{"formula": "zinc-blende InSb", "sg": "F-43m", "xc": "PBE0", "calculated smallest direct gap [eV]": 0.913, "expt.": "band gap = 0.17 eV (zinc blende, 300 K, FTIR transmittance)"}
{"formula": "ZnN6", "sg": "P21/c", "case": "+1.5% [010] uniaxial strain", "xc": "GAM", "calculated smallest direct gap [eV]": 3.965}
{"formula": "IBrCl2", "sg": "P-1", "case": "at 8 GPa", "xc": "HSE06+D3", "calculated smallest direct gap [eV]": 2.308}
{"formula": "Ba2In2O5", "sg": "P21/c", "xc": "LAK", "calculated smallest direct gap [eV]": 2.455, "expt.": "Ba2In2O5 (Ima2): optical gap = 2.94 eV (at an unstated temperature, by diffuse reflectance spectroscopy, on a polycrystal)"}
{"formula": "InGa3P3Sb", "sg": "P3m1", "xc": "HSEsol+SOC", "remark": "doubtful: the gap is so narrow that the bands may be crossed or inverted", "calculated smallest direct gap [eV]": 0.100}
{"formula": "Rb2TlInO4", "sg": "P2/m", "case": "-1% biaxial strain in the (010) plane", "xc": "r²SCAN", "calculated smallest direct gap [eV]": 1.920}
{"formula": "AgHg2InSe4", "sg": "I-42m", "case": "biaxially strained by -3% in the (001) plane", "xc": "HSE06", "calculated smallest direct gap [eV]": 0.365, "energy relative to the unstrained cell [meV/atom]": 8.569, "mean in-plane stress, positive in tension [GPa]": -1.557}
{"formula": "KIBr2", "sg": "P63/mmc", "xc": "SCAN", "calculated smallest direct gap [eV]": 2.042}
{"formula": "BaGeP2", "sg": "I-42d", "xc": "GW (G₀W₀@r²SCAN)", "calculated smallest direct gap [eV]": 1.462}
{"formula": "Rb2GeF4Br2", "sg": "I4/mmm", "case": "under biaxial strain of +2.25% in the (100) plane, other dimensions fixed", "xc": "PBEsol+D3(BJ)", "calculated smallest direct gap [eV]": 3.935}
{"formula": "Cs2TaOBrF4", "sg": "I4mm", "xc": "PBEsol", "calculated smallest direct gap [eV]": 4.079}
{"formula": "CsRb2MgBr5", "sg": "Immm", "case": "biaxially strained by +1.5% in the (100) plane", "xc": "DD-r²SCANH+SOC", "calculated smallest direct gap [eV]": 6.790}
{"formula": "Al3PAs2", "sg": "Imm2", "xc": "MN12-SX", "calculated smallest direct gap [eV]": 2.348}
{"formula": "TiZrS3Se", "sg": "Cm", "xc": "HSE03", "calculated smallest direct gap [eV]": 0.835}
{"formula": "ZnAl4As4S", "sg": "R3m", "case": "biaxially strained by +1.6% in the (0001) plane", "xc": "PBEsol", "calculated smallest direct gap [eV]": 1.289}
{"formula": "ZnAl2S4", "sg": "R-3m", "xc": "HSE06+D3(BJ)", "calculated smallest direct gap [eV]": 2.625}